Experimentally, TaTe4 (P4cc) has a volume of 28.89 Å³/atom (diffraction). r²SCAN predicts that TaTe4 (P4/mcc) has an atomic volume of 30 A^3/atom.
PBEsol gives NaPSeTe (P3m1) (at a pressure of 3 GPa) (remark: doubtful: the gap is so narrow that the bands may be crossed or inverted) a calculated Eg^dir of 0.098 eV.
PBE predicts that InBAsSb (Pmm2) has a ΔHf of 0.3 eV per atom.
HSE06@PBE predicts that Y2InGaS6 (P-6m2) (at a pressure of 1.5 GPa) has a calculated Eg^dir of 1.336 eV.